Relaxed structures from a DFT study of Fe on Pb's site in PbZrO3 (Pbam)

They can include metastable forms and reference structures, such as a clean host or a free molecule. Learned potentials proposed many of the starting structures, and made any amorphous part.

A periodic cell (1 Fe, 48 O, 15 Pb and 16 Zr atoms, charge -4, net moment 2 μB), relaxed in DD-RSH-CAM:
80
Lattice="-5.9157 0 8.2202 5.9157 0 8.2202 0 11.8259 0" pbc="T T T"
O -0.08 5.829 1.92
Zr -1.429 7.341 2.033
O 0.192 2.66 2.119
O -0.152 8.892 2.127
O -0.159 11.58 2.107
Pb -1.109 10.233 3.792
O 1.596 4.11 4.05
Pb 1.89 7.373 4.048
O -1.308 1.454 4.138
Pb 1.143 1.809 4.116
O -1.639 7.591 4.111
O 1.257 10.249 4.093
Pb -1.93 4.429 4.356
O -3 5.922 5.773
O 2.85 5.953 5.816
Zr 4.361 1.464 6.147
O 0.217 2.756 6.077
O -0.095 5.796 6.065
Zr 1.531 10.407 6.104
O 2.959 11.784 6.088
Zr -1.537 1.391 6.173
O 3.073 3.002 6.241
O -2.674 3.161 6.223
Zr 1.466 4.462 6.163
Zr -1.384 7.367 6.16
O -3.137 8.716 6.243
O 2.788 8.762 6.168
Zr -4.332 10.396 6.189
O -2.968 11.824 6.202
O -0.107 8.888 6.331
Zr -4.522 4.361 6.439
O -0.051 11.744 6.379
O 4.614 1.14 8.215
O -1.219 1.705 8.217
Pb 1.168 1.777 8.226
Fe -5.628 2.501 8.219
Pb -1.598 4.23 8.219
O 1.282 4.215 8.217
Pb 4.457 4.562 8.215
O -3.761 5.116 8.219
O -1.749 7.256 8.217
Pb -4.08 7.517 8.219
O 4.181 7.552 8.218
Pb 1.818 7.825 8.222
O 1.399 10.152 8.216
O -4.678 10.277 8.217
Pb -0.998 10.29 8.219
Pb 4.817 10.557 8.223
Zr -4.521 4.366 10.003
O -0.104 8.887 10.099
O -0.051 11.744 10.051
O -2.97 0 10.232
O 3.071 3.002 10.193
O -2.673 3.164 10.208
O -3.132 8.72 10.189
Zr -4.331 10.394 10.246
Zr -1.54 1.392 10.261
Zr 4.362 1.468 10.284
Zr 1.466 4.466 10.273
Zr -1.386 7.369 10.275
O 2.79 8.766 10.262
Zr 1.532 10.408 10.332
O 2.957 11.788 10.338
O 0.22 2.753 10.352
O -0.099 5.794 10.367
O 2.848 5.956 10.612
O -3.001 5.925 10.661
Pb -1.929 4.433 12.083
O -1.308 1.457 12.294
Pb 1.145 1.812 12.32
O -1.637 7.589 12.324
O 1.258 10.249 12.341
O 1.592 4.111 12.383
Pb 1.889 7.374 12.4
Pb -1.11 10.232 12.646
O 0.189 2.658 14.315
O -0.153 8.892 14.307
O -0.157 11.581 14.322
Zr -1.428 7.34 14.403
O -0.079 5.83 14.515

A periodic cell (1 Fe, 48 O, 15 Pb and 16 Zr atoms, charge +4), relaxed in DD-RSH-CAM with forces of up to 0.31 eV/Å left:
80
Lattice="-5.9157 0 8.2202 5.9157 0 8.2202 0 11.8259 0" pbc="T T T"
O 0 8.879 1.644
O 0.167 2.725 1.652
O -0.13 5.741 1.899
Zr -1.344 7.379 2.067
Zr 1.491 10.317 2.324
O -0.039 11.669 2.408
O -1.229 1.754 4.087
O 1.184 4.246 4.091
O -1.706 7.593 4.081
Pb 1.876 7.208 4.207
O 1.498 9.892 4.181
Pb -1.301 10.475 4.313
Pb 1.135 1.449 4.353
Pb -1.349 4.276 4.384
O -0.012 11.769 5.79
O -3.115 5.98 5.93
O -2.883 11.687 5.93
O 2.81 6.009 6.023
Zr 4.36 1.384 6.094
O -2.777 3.109 6.054
Zr -4.373 4.436 6.08
O -0.217 5.708 6.138
O 2.936 11.815 6.084
Zr -1.639 1.457 6.212
O 0.139 2.748 6.241
O 3.049 2.965 6.188
Zr 1.589 4.356 6.159
Zr -1.434 7.372 6.168
Zr 1.537 10.325 6.237
O -0.141 8.925 6.333
O -3.065 8.844 6.574
O 2.973 8.857 6.59
O -1.254 1.245 8.219
O -4.27 1.28 8.216
O 4.94 1.473 8.216
Pb 1.111 1.632 8.216
Fe -5.328 2.312 8.217
O -4.62 3.947 8.217
O 1.334 4.436 8.218
Pb -1.103 4.681 8.22
Pb 4.546 4.797 8.21
O -1.637 7.06 8.218
O 4.201 7.078 8.218
Pb 1.866 7.417 8.22
Pb -4.145 7.537 8.217
Pb -1.287 10.138 8.218
Pb 4.48 10.063 8.231
O 1.179 10.599 8.216
O 2.977 8.863 9.837
O -3.063 8.845 9.863
O -0.134 8.919 10.096
Zr -1.638 1.461 10.225
O 0.146 2.743 10.191
O 3.054 2.971 10.25
Zr 1.533 10.326 10.199
Zr 4.361 1.383 10.339
Zr 1.591 4.356 10.276
O -0.223 5.702 10.296
Zr -1.435 7.375 10.268
O 2.933 11.817 10.336
O -2.772 3.116 10.379
Zr -4.373 4.438 10.355
O 2.804 6.018 10.411
O -3.116 5.982 10.508
O -2.885 11.692 10.511
O -0.013 11.766 10.648
Pb 1.134 1.452 12.081
Pb -1.351 4.289 12.054
Pb -1.308 10.484 12.131
Pb 1.874 7.209 12.236
O -1.228 1.759 12.347
O 1.183 4.248 12.343
O 1.507 9.89 12.252
O -1.703 7.591 12.354
O -0.039 11.669 14.016
Zr 1.491 10.315 14.11
Zr -1.342 7.386 14.37
O -0.128 5.744 14.538
O 0.164 2.728 14.783
O 0.002 8.879 14.79

A periodic cell (1 Fe, 48 O, 15 Pb and 16 Zr atoms, charge +4, net moment 2 μB), relaxed in DD-RSH-CAM with forces of up to 0.12 eV/Å left:
80
Lattice="-5.9157 0 8.2202 5.9157 0 8.2202 0 11.8259 0" pbc="T T T"
O 0.01 8.878 1.608
O 0.228 2.654 1.777
O -0.127 5.761 1.889
Zr -1.339 7.403 2.072
Zr 1.505 10.319 2.274
O -0.099 11.599 2.371
O -1.287 1.623 4.112
O 1.204 4.285 4.103
O -1.672 7.591 4.079
Pb 1.887 7.193 4.186
O 1.437 9.955 4.159
Pb -1.21 10.524 4.234
Pb 1.125 1.484 4.377
Pb -1.303 4.373 4.427
O -0.03 11.758 5.824
O -3.097 5.982 5.895
O 2.824 6.025 6.02
O 2.909 0.005 6.065
Zr 4.343 1.4 6.09
O -2.753 3.139 6.076
Zr -4.364 4.434 6.084
O -0.231 5.714 6.115
Zr -1.639 1.482 6.215
O 0.148 2.757 6.203
O 3.042 2.966 6.205
Zr 1.607 4.374 6.165
Zr -1.435 7.425 6.178
Zr 1.546 10.324 6.229
O -2.984 11.759 6.153
O -0.101 8.915 6.364
O -3.061 8.823 6.551
O 2.978 8.864 6.573
O -4.404 0.361 8.163
O -1.211 1.272 8.221
O 4.845 1.379 8.212
Pb 1.137 1.605 8.224
Fe -5.486 2.424 8.209
O -4.559 4.026 8.214
O 1.336 4.471 8.218
Pb -1.114 4.696 8.223
Pb 4.575 4.868 8.207
O -1.635 7.048 8.219
O 4.191 7.071 8.217
Pb 1.855 7.429 8.218
Pb -4.157 7.527 8.219
Pb 4.494 10.114 8.249
Pb -1.24 10.246 8.215
O 1.189 10.626 8.218
O -3.063 8.821 9.89
O 2.987 8.872 9.853
O -0.096 8.912 10.074
Zr -1.638 1.48 10.227
O 0.159 2.752 10.227
O 3.051 2.972 10.227
Zr 1.543 10.327 10.212
O 2.915 0.005 10.339
Zr 4.348 1.4 10.343
Zr -4.364 4.429 10.349
Zr 1.611 4.372 10.271
O -0.234 5.71 10.319
Zr -1.435 7.426 10.26
O -2.963 11.748 10.328
O -2.75 3.139 10.358
O 2.821 6.033 10.416
O -3.097 5.979 10.54
O -0.023 11.758 10.62
Pb -1.305 4.384 12.017
Pb 1.123 1.487 12.071
Pb -1.229 10.536 12.198
O -1.278 1.637 12.323
O 1.203 4.287 12.33
Pb 1.886 7.198 12.254
O 1.463 9.958 12.278
O -1.673 7.587 12.356
O -0.096 11.608 14.049
Zr 1.496 10.313 14.165
Zr -1.34 7.417 14.366
O -0.126 5.768 14.544
O 0.218 2.666 14.644
O 0.014 8.88 14.826

A periodic cell (1 Fe, 48 O, 15 Pb and 16 Zr atoms, net moment 2 μB), relaxed in DD-RSH-CAM:
80
Lattice="-5.9157 0 8.2202 5.9157 0 8.2202 0 11.8259 0" pbc="T T T"
O 0.201 2.828 1.919
O 0.021 5.898 1.992
O -0.218 8.982 2.037
Zr 1.452 4.468 2.087
Zr -1.398 7.316 2.084
O -0.021 11.764 2.438
O -1.273 1.75 4.107
Pb -1.794 4.074 4.063
O 1.728 4.444 4.111
O -1.738 7.364 4.115
Pb 1.808 7.746 4.075
O 1.331 10.068 4.112
Pb -1.076 10.324 4.078
Pb 1.111 1.451 4.258
O 0.023 0.012 5.827
O 3.175 3.05 6.102
O -2.699 3.122 6.082
Zr 1.407 4.485 6.142
O -3.184 8.727 6.121
O 2.757 8.723 6.146
O -2.927 11.805 6.079
O 2.966 11.822 6.076
Zr -1.575 1.435 6.189
Zr 4.419 1.397 6.173
O 0.249 2.789 6.186
Zr -1.409 7.329 6.153
O -0.2 8.988 6.219
Zr -4.36 10.427 6.193
Zr 1.558 10.379 6.184
O -0.011 5.893 6.251
O -2.968 5.907 6.537
O 2.962 5.892 6.497
O 4.756 1.447 8.216
O -1.209 1.488 8.217
Pb 1.168 1.802 8.22
Fe -5.501 2.598 8.216
O -4.284 4.103 8.216
O 1.638 4.142 8.216
Pb -1.868 4.387 8.229
Pb 3.987 4.514 8.218
Pb -4.043 7.409 8.226
Pb 1.885 7.455 8.229
O 4.292 7.62 8.217
O -1.656 7.678 8.217
Pb -1.145 9.99 8.217
Pb 4.787 9.967 8.225
O -4.696 10.312 8.217
O 1.231 10.354 8.216
O -2.966 5.904 9.89
O 2.959 5.895 9.93
Zr -1.574 1.431 10.247
O 0.246 2.793 10.245
O -0.013 5.892 10.178
O -0.2 8.986 10.21
Zr -4.361 10.426 10.244
Zr 4.42 1.393 10.261
O -2.696 3.126 10.346
O 3.174 3.051 10.33
Zr 1.406 4.483 10.293
Zr -1.409 7.333 10.284
O -3.187 8.722 10.308
O 2.755 8.722 10.278
Zr 1.555 10.381 10.254
O -2.928 11.805 10.355
O 2.966 11.82 10.353
O 0.025 0.016 10.602
Pb 1.109 1.452 12.184
O -1.273 1.753 12.325
O 1.727 4.444 12.323
O -1.738 7.362 12.319
O 1.332 10.068 12.321
Pb -1.795 4.079 12.373
Pb 1.809 7.746 12.371
Pb -1.076 10.319 12.376
O -0.02 11.766 13.991
Zr 1.456 4.472 14.349
O 0.02 5.897 14.438
Zr -1.398 7.315 14.353
O -0.217 8.984 14.388
O 0.202 2.826 14.514

A periodic cell (1 Fe, 48 O, 15 Pb and 16 Zr atoms, net moment 4 μB), relaxed in DD-RSH-CAM:
80
Lattice="-5.9157 0 8.2202 5.9157 0 8.2202 0 11.8259 0" pbc="T T T"
O 0.211 2.828 1.95
O 0.021 5.901 1.989
O -0.22 8.986 2.03
Zr 1.452 4.477 2.096
Zr -1.397 7.32 2.082
O -0.024 11.769 2.426
O -1.284 1.742 4.106
Pb -1.784 4.069 4.061
O 1.734 4.452 4.116
O -1.739 7.368 4.111
Pb 1.808 7.743 4.074
O 1.323 10.063 4.109
Pb -1.079 10.329 4.081
Pb 1.104 1.464 4.244
O 0.017 0.011 5.822
O -2.701 3.12 6.08
O 3.175 3.051 6.107
Zr 1.41 4.49 6.146
Zr -1.41 7.331 6.148
O -3.181 8.73 6.12
O 2.752 8.723 6.143
O -2.939 11.814 6.09
O 2.956 11.82 6.062
Zr -1.572 1.434 6.189
Zr 4.4 1.392 6.169
O 0.249 2.793 6.18
O -0.01 5.896 6.244
O -0.205 8.991 6.218
Zr -4.364 10.424 6.192
Zr 1.547 10.38 6.18
O -2.967 5.914 6.525
O 2.971 5.885 6.506
O 4.739 1.413 8.216
O -1.22 1.493 8.218
Pb 1.159 1.807 8.22
Fe -5.389 2.481 8.216
O -4.243 4.121 8.217
O 1.645 4.142 8.216
Pb -1.869 4.394 8.228
Pb 4.004 4.487 8.217
Pb -4.05 7.416 8.225
Pb 1.884 7.449 8.23
O 4.288 7.628 8.216
O -1.656 7.671 8.217
Pb -1.149 9.995 8.217
Pb 4.783 9.979 8.224
O -4.695 10.325 8.217
O 1.234 10.351 8.216
O -2.966 5.912 9.903
O 2.97 5.888 9.922
Zr -1.572 1.431 10.247
O -0.011 5.896 10.184
O -0.204 8.989 10.211
Zr -4.365 10.424 10.245
Zr 4.401 1.389 10.265
O 0.246 2.797 10.252
O -2.698 3.124 10.348
O 3.174 3.052 10.326
Zr 1.41 4.488 10.29
Zr -1.409 7.335 10.288
O -3.184 8.726 10.309
O 2.748 8.722 10.281
Zr 1.544 10.383 10.256
O -2.94 11.814 10.343
O 2.957 11.819 10.367
O 0.019 0.015 10.607
Pb 1.102 1.464 12.199
O -1.284 1.745 12.327
O 1.732 4.454 12.318
O -1.738 7.366 12.322
O 1.324 10.063 12.324
Pb -1.784 4.074 12.376
Pb 1.807 7.743 12.37
Pb -1.08 10.323 12.372
O -0.023 11.771 14.003
Zr 1.456 4.481 14.339
O 0.02 5.901 14.443
Zr -1.398 7.319 14.355
O -0.22 8.988 14.395
O 0.213 2.826 14.483

A periodic cell (1 Fe, 48 O, 15 Pb and 16 Zr atoms, charge -2, net moment 4 μB), relaxed in DD-RSH-CAM:
80
Lattice="-5.9157 0 8.2202 5.9157 0 8.2202 0 11.8259 0" pbc="T T T"
O -0.169 8.962 1.911
O 0.244 2.789 2.112
Zr 1.441 4.498 2.107
Zr -1.374 7.348 2.098
O 0.051 5.929 2.215
O -0.085 11.699 2.315
O -1.417 1.663 4.072
Pb 1.155 1.727 4.13
O 1.706 4.132 4.144
Pb 1.916 7.444 4.114
O -1.625 7.673 4.132
O 1.312 10.069 4.118
Pb -1.047 10.354 4.071
Pb -1.81 4.305 4.246
O -2.954 5.91 5.865
O 2.941 5.96 5.856
O 0.229 2.738 6.011
O -0.06 11.745 5.96
O -2.956 0.009 6.109
Zr -1.527 1.414 6.132
O -0.014 5.857 6.079
O 2.962 11.824 6.132
Zr 4.392 1.409 6.172
O -2.662 3.157 6.169
Zr -1.371 7.338 6.171
Zr -4.351 10.434 6.151
Zr 1.569 10.392 6.169
Zr 1.48 4.466 6.261
O -3.147 8.742 6.294
O 2.805 8.752 6.315
O 3.082 3.01 6.435
O -0.136 8.932 6.364
O 4.852 1.331 8.216
O -1.233 1.637 8.217
Pb 1.164 1.745 8.225
Fe -5.577 2.71 8.218
O 0.81 4.02 8.216
Pb -1.656 4.153 8.222
O -4.335 4.282 8.216
Pb 3.962 4.472 8.22
O -1.734 7.318 8.217
O 4.276 7.27 8.216
Pb 1.945 7.513 8.216
Pb -4.077 7.731 8.223
Pb -1.053 10.114 8.222
Pb 4.845 10.178 8.227
O -4.652 10.303 8.216
O 1.244 10.441 8.215
O 3.083 3.011 10
O -3.138 8.749 10.133
O 2.813 8.757 10.109
O -0.132 8.927 10.066
Zr 1.48 4.472 10.171
O -2.962 0.013 10.327
O 2.957 0 10.294
Zr -1.528 1.41 10.304
Zr 4.391 1.407 10.262
O -2.656 3.161 10.263
Zr -1.374 7.337 10.266
Zr -4.351 10.432 10.286
Zr 1.569 10.388 10.266
O 0.235 2.733 10.418
O -0.021 5.85 10.353
O -0.064 11.743 10.465
O -2.957 5.913 10.56
O 2.942 5.96 10.585
Pb -1.808 4.303 12.183
Pb 1.158 1.729 12.303
O 1.703 4.13 12.287
Pb 1.916 7.447 12.35
O -1.627 7.668 12.304
O 1.314 10.07 12.315
O -1.416 1.671 12.361
Pb -1.046 10.345 12.38
O -0.081 11.703 14.113
O 0.059 5.933 14.22
O 0.245 2.789 14.323
Zr 1.444 4.493 14.328
Zr -1.369 7.346 14.341
O -0.175 8.967 14.513

A periodic cell (1 Fe, 48 O, 15 Pb and 16 Zr atoms, charge -4, net moment 2 μB), relaxed in DD-RSH-CAM:
80
Lattice="-5.9157 0 8.2202 5.9157 0 8.2202 0 11.8259 0" pbc="T T T"
O -0.073 5.834 1.892
Zr -1.433 7.349 2.029
O 0.189 2.673 2.114
O -0.152 8.898 2.119
O -0.14 11.587 2.102
Pb -1.107 10.245 3.776
O 1.588 4.121 4.043
Pb 1.903 7.392 4.032
O -1.287 1.453 4.144
Pb 1.157 1.818 4.121
O -1.625 7.579 4.109
O 1.268 10.242 4.092
Pb -1.913 4.428 4.376
O -2.991 5.919 5.78
O 2.858 5.955 5.827
Zr 4.365 1.467 6.144
O 0.217 2.76 6.09
Zr 1.486 4.468 6.15
O -0.094 5.788 6.067
Zr 1.538 10.404 6.1
O 2.979 11.765 6.079
Zr -1.524 1.386 6.178
O 3.05 2.973 6.215
O -2.668 3.159 6.22
Zr -1.376 7.364 6.16
O -3.135 8.706 6.229
O 2.787 8.755 6.15
Zr -4.322 10.398 6.189
O -2.951 11.816 6.197
O -0.103 8.888 6.341
Zr -4.507 4.363 6.44
O -0.036 11.742 6.377
O 4.604 1.159 8.215
O -1.217 1.702 8.216
Pb 1.2 1.809 8.21
Fe -5.628 2.507 8.219
Pb -1.585 4.228 8.219
O 1.319 4.21 8.216
Pb 4.521 4.609 8.216
O -3.738 5.12 8.219
O -1.745 7.266 8.217
Pb -4.075 7.518 8.218
O 4.173 7.597 8.218
Pb 1.813 7.82 8.225
O 1.415 10.15 8.217
O -4.661 10.268 8.217
Pb -0.987 10.283 8.216
Pb 4.832 10.554 8.221
Zr -4.507 4.369 10.003
O -0.099 8.885 10.091
O -0.038 11.741 10.061
O 3.05 2.975 10.227
O -2.667 3.164 10.211
O -3.13 8.71 10.204
Zr -4.32 10.397 10.247
O -2.954 11.819 10.237
Zr -1.523 1.387 10.254
Zr 4.366 1.472 10.286
O 0.215 2.761 10.347
Zr 1.483 4.47 10.281
Zr -1.379 7.367 10.275
O 2.788 8.758 10.28
Zr 1.539 10.407 10.335
O -0.101 5.785 10.365
O 2.981 11.766 10.353
O 2.854 5.957 10.601
O -2.992 5.922 10.657
Pb -1.903 4.431 12.055
O -1.292 1.458 12.288
Pb 1.158 1.823 12.311
O -1.623 7.58 12.327
O 1.269 10.238 12.342
O 1.586 4.122 12.391
Pb 1.9 7.391 12.417
Pb -1.105 10.24 12.656
O 0.183 2.672 14.32
O -0.151 8.897 14.315
O -0.14 11.586 14.328
Zr -1.431 7.349 14.409
O -0.07 5.836 14.543

A periodic cell (1 Fe, 48 O, 15 Pb and 16 Zr atoms, charge -1, net moment 1 μB), relaxed in DD-RSH-CAM with forces of up to 0.12 eV/Å left:
80
Lattice="-5.9157 0 8.2202 5.9157 0 8.2202 0 11.8259 0" pbc="T T T"
O 0.275 2.731 1.989
O -0.188 8.945 1.981
Zr 1.402 4.485 2.06
O -0.053 5.859 2.085
Zr -1.443 7.329 2.091
O -0.076 11.7 2.372
Pb 1.861 7.557 3.982
Pb -1.066 10.309 4.046
O -1.339 1.749 4.089
O 1.656 4.131 4.093
O -1.699 7.609 4.122
O 1.329 10.039 4.115
Pb 1.123 1.649 4.157
Pb -1.802 4.236 4.288
O -0.048 11.764 5.902
O -0.101 5.798 6.034
O -3.014 5.915 5.956
O 2.857 5.981 6.03
O 2.952 0.028 6.096
O 0.249 2.748 6.114
O -2.957 11.825 6.093
Zr -1.525 1.389 6.153
Zr 4.41 1.433 6.194
O -2.651 3.147 6.172
Zr 1.448 4.495 6.155
Zr -1.399 7.312 6.166
O -3.196 8.714 6.235
Zr -4.377 10.449 6.165
Zr 1.565 10.415 6.159
O 2.803 8.798 6.331
O -0.16 8.92 6.343
O 3.147 3.062 6.399
O 4.824 1.339 8.218
O -1.244 1.612 8.218
Pb 1.236 1.866 8.213
Fe -5.522 2.661 8.231
Pb -1.769 4.107 8.216
O -4.211 4.233 8.214
O 1.294 4.257 8.217
Pb 4.139 4.425 8.232
O -1.751 7.367 8.216
O 4.264 7.465 8.215
Pb 1.885 7.629 8.221
Pb -4.107 7.696 8.224
Pb 4.767 10.013 8.225
Pb -1.071 10.053 8.217
O -4.656 10.238 8.217
O 1.221 10.413 8.216
O 3.157 3.069 10.035
O 2.809 8.804 10.091
O -0.157 8.915 10.084
Zr 4.411 1.427 10.24
O -3.189 8.717 10.195
O -2.962 0.004 10.344
O 2.945 0.031 10.339
Zr -1.525 1.389 10.283
O 0.255 2.743 10.316
O -2.649 3.148 10.256
Zr 1.441 4.499 10.278
Zr -1.404 7.316 10.268
Zr -4.375 10.446 10.273
Zr 1.562 10.414 10.277
O -0.113 5.791 10.398
O 2.855 5.98 10.377
O -3.023 5.915 10.47
O -0.047 11.765 10.532
Pb -1.812 4.248 12.139
Pb 1.119 1.645 12.268
O -1.33 1.756 12.346
O 1.659 4.13 12.335
O -1.697 7.606 12.311
O 1.33 10.036 12.319
Pb -1.067 10.306 12.405
Pb 1.856 7.563 12.483
O -0.07 11.709 14.057
O -0.035 5.867 14.348
Zr -1.437 7.323 14.348
Zr 1.417 4.481 14.366
O -0.192 8.95 14.442
O 0.26 2.755 14.473

A periodic cell (1 Fe, 48 O, 15 Pb and 16 Zr atoms, charge -1, net moment 3 μB), relaxed in DD-RSH-CAM with forces of up to 0.11 eV/Å left:
80
Lattice="-5.9157 0 8.2202 5.9157 0 8.2202 0 11.8259 0" pbc="T T T"
O 0.28 2.741 1.954
O -0.198 8.955 1.984
Zr 1.433 4.509 2.068
O -0.037 5.865 2.077
Zr -1.443 7.323 2.083
O -0.075 11.707 2.379
Pb 1.858 7.586 3.999
Pb -1.079 10.291 4.032
Pb 1.114 1.656 4.138
O -1.337 1.753 4.084
O 1.67 4.137 4.097
O -1.697 7.607 4.117
O 1.319 10.036 4.11
Pb -1.795 4.231 4.288
O -0.055 11.762 5.902
O -0.089 5.806 6.038
O -3.001 5.924 5.965
O 2.869 5.97 6.047
O -2.968 0.012 6.1
O 2.941 0.009 6.054
O 0.25 2.755 6.11
Zr -1.521 1.391 6.158
Zr 4.381 1.402 6.195
O -2.645 3.152 6.173
Zr 1.455 4.5 6.158
Zr -1.396 7.312 6.159
O -3.198 8.716 6.234
Zr -4.379 10.448 6.169
Zr 1.543 10.405 6.157
O 2.785 8.787 6.312
O -0.169 8.927 6.34
O 3.156 3.051 6.404
O 4.736 1.226 8.217
O -1.24 1.619 8.217
Pb 1.237 1.876 8.216
Fe -5.486 2.576 8.221
Pb -1.762 4.139 8.219
O -4.151 4.313 8.216
O 1.311 4.254 8.216
Pb 4.14 4.4 8.224
O -1.745 7.387 8.217
O 4.258 7.48 8.215
Pb 1.889 7.618 8.224
Pb -4.103 7.691 8.225
Pb -1.082 10.05 8.216
Pb 4.763 10.042 8.227
O -4.665 10.248 8.217
O 1.227 10.4 8.216
O 3.161 3.057 10.03
O 2.793 8.795 10.108
O -0.163 8.922 10.088
Zr 4.378 1.397 10.238
O -3.191 8.721 10.197
O -2.974 0.018 10.336
Zr -1.522 1.39 10.277
O 0.254 2.752 10.322
O -2.643 3.153 10.259
Zr 1.45 4.505 10.274
Zr -1.399 7.318 10.277
Zr -4.377 10.445 10.269
Zr 1.539 10.402 10.28
O 2.932 0.013 10.377
O -0.098 5.802 10.394
O 2.866 5.972 10.364
O -3.005 5.926 10.469
O -0.052 11.766 10.532
Pb -1.797 4.241 12.141
Pb 1.112 1.65 12.284
O -1.334 1.756 12.35
O 1.673 4.142 12.333
O -1.694 7.609 12.317
O 1.321 10.034 12.325
Pb -1.082 10.286 12.421
Pb 1.852 7.587 12.472
O -0.07 11.71 14.052
Zr 1.436 4.505 14.364
O -0.026 5.871 14.351
Zr -1.44 7.32 14.357
O -0.203 8.958 14.44
O 0.278 2.746 14.489

A periodic cell (1 Fe, 48 O, 15 Pb and 16 Zr atoms, charge +2, atomic moments summing to 3.8 μB), relaxed in r2SCAN with forces of up to 0.15 eV/Å left:
80
Lattice="-5.9157 0 8.2202 5.9157 0 8.2202 0 11.8259 0" pbc="T T T"
O -0.148 8.912 1.745
O 0.227 2.747 1.784
Zr -1.413 7.332 2.061
O -0.091 5.751 2.192
O -0.021 11.779 2.45
Pb -1.583 4.393 3.865
Pb 1.833 7.506 4.047
Pb 1.214 1.36 4.112
O -1.23 1.875 4.102
O 1.436 4.031 4.089
O -1.652 7.676 4.098
O 1.35 9.958 4.108
Pb -1.163 10.291 4.21
O 0.053 0.036 5.789
O 2.955 5.87 5.82
O -2.895 11.784 5.88
O 2.956 0 6.023
O -3.013 5.962 5.984
Zr 1.431 4.44 6.102
Zr -4.343 4.468 6.065
O 0.007 5.894 6.093
Zr -1.553 1.455 6.162
O 3.218 3.12 6.242
Zr -1.398 7.347 6.165
Zr 1.556 10.326 6.168
Zr -4.369 10.41 6.157
O -3.148 8.748 6.322
O -0.203 9.037 6.296
O -2.723 3.115 6.371
O 2.8 8.7 6.411
O 0.139 2.877 6.559
O -1.208 1.101 8.208
Pb 1.189 1.496 8.208
O 4.851 1.452 8.207
Fe -5.649 2.725 8.208
O -4.596 4.213 8.207
Pb -1.463 4.196 8.195
Pb 4.039 4.553 8.2
O 1.819 4.713 8.208
O 4.12 6.919 8.208
O -1.684 7.295 8.208
Pb 1.727 7.436 8.209
Pb -4.109 7.595 8.206
Pb -1.221 10.206 8.209
Pb 4.806 10.201 8.211
O -4.653 10.546 8.207
O 1.17 10.586 8.206
O 0.146 2.869 9.867
O -2.722 3.118 10.044
O 2.803 8.704 10.002
O -3.146 8.749 10.095
O -0.2 9.033 10.117
O 3.224 3.126 10.176
Zr 1.555 10.326 10.248
Zr 4.383 1.392 10.342
Zr -1.554 1.46 10.251
Zr 1.43 4.441 10.309
Zr -4.342 4.468 10.349
O 0.004 5.89 10.33
Zr -1.398 7.347 10.25
Zr -4.368 10.409 10.257
O 2.952 0.004 10.386
O -3.015 5.963 10.441
O -2.899 11.788 10.539
O 0.05 0.033 10.629
O 2.95 5.877 10.597
Pb -1.162 10.297 12.207
Pb 1.21 1.367 12.296
O -1.231 1.878 12.313
O 1.439 4.034 12.325
O -1.652 7.675 12.318
O 1.353 9.958 12.306
Pb 1.831 7.506 12.368
Pb -1.579 4.397 12.541
O -0.02 11.78 13.961
O -0.089 5.754 14.221
Zr -1.534 1.393 14.293
Zr -1.414 7.333 14.354
O 0.225 2.748 14.63
O -0.149 8.913 14.671

A periodic cell (48 O, 16 Pb and 16 Zr atoms), relaxed in HSE06:
80
Lattice="-5.9157 0 8.2202 5.9157 0 8.2202 0 11.8259 0" pbc="T T T"
O 0.195 2.799 1.842
O -0.181 8.958 1.814
Zr 1.39 4.454 2.054
Zr -1.43 7.349 2.063
O -0.014 5.897 2.181
O -0.037 11.776 2.386
O -1.326 1.787 4.11
O 1.624 4.078 4.103
Pb 1.84 7.403 4.085
O -1.655 7.705 4.115
O 1.306 9.993 4.114
Pb -1.123 10.369 4.102
Pb 1.108 1.536 4.171
Pb -1.855 4.393 4.181
O -2.98 5.901 5.814
O 2.921 5.917 5.826
O -0.033 11.791 5.816
O 2.932 0.009 6.018
O -0.048 5.866 6.033
O -2.971 11.82 6.037
Zr -1.563 1.442 6.163
Zr 4.365 1.449 6.162
Zr 1.417 4.458 6.157
Zr -1.419 7.363 6.166
Zr -4.384 10.371 6.157
Zr 1.54 10.364 6.16
O 0.219 2.772 6.318
O -2.744 3.106 6.328
O 3.143 3.075 6.38
O -3.159 8.72 6.379
O 2.775 8.745 6.399
O -0.179 8.968 6.418
O -1.182 1.228 8.22
O 4.724 1.204 8.22
Pb -4.774 1.57 8.219
Pb 1.163 1.556 8.219
Pb 4.109 4.323 8.219
Pb -1.803 4.379 8.218
O -4.147 4.656 8.22
O 1.744 4.68 8.22
O -1.793 7.067 8.22
O 4.13 7.077 8.22
Pb -4.156 7.525 8.222
Pb 1.786 7.477 8.222
Pb -1.16 10.243 8.221
Pb 4.759 10.222 8.222
O -4.715 10.598 8.219
O 1.181 10.656 8.22
O 2.778 8.75 10.038
O -0.177 8.966 10.021
O 0.221 2.771 10.123
O -2.741 3.109 10.112
O 3.146 3.079 10.062
O -3.156 8.724 10.059
Zr -1.563 1.443 10.277
Zr 4.365 1.449 10.278
Zr 1.417 4.459 10.282
Zr -1.42 7.363 10.275
Zr -4.383 10.371 10.283
Zr 1.54 10.363 10.281
O 2.93 0.012 10.422
O -0.052 5.863 10.407
O -2.973 11.822 10.403
O -2.983 5.904 10.626
O 2.917 5.921 10.613
O -0.033 11.791 10.625
Pb 1.108 1.535 12.267
O -1.327 1.788 12.331
O 1.624 4.079 12.337
Pb -1.854 4.395 12.255
O -1.655 7.705 12.326
O 1.306 9.992 12.326
Pb -1.123 10.369 12.34
Pb 1.839 7.402 12.362
O -0.036 11.777 14.053
O -0.01 5.9 14.258
Zr 1.39 4.454 14.386
Zr -1.43 7.349 14.379
O 0.193 2.8 14.599
O -0.183 8.96 14.625
